Simulation summary

Hf2Sb3Te in Cm, No. 8
functional: r²SCAN
atomic volume: 24.9 Å³/atom

CaSe in F-43m, No. 216
functional: r²SCAN+rVV10
atomic volume: 34.8 Å³/atom

rock-salt CdO
functional: r²SCAN
atomic volume: 13.0 Å³/atom
experiment: volume 12.94 Å³/atom (diffraction)

CsCuZrS3 in Cmcm, No. 63
functional: r²SCAN+rVV10
atomic volume: 23.6 Å³/atom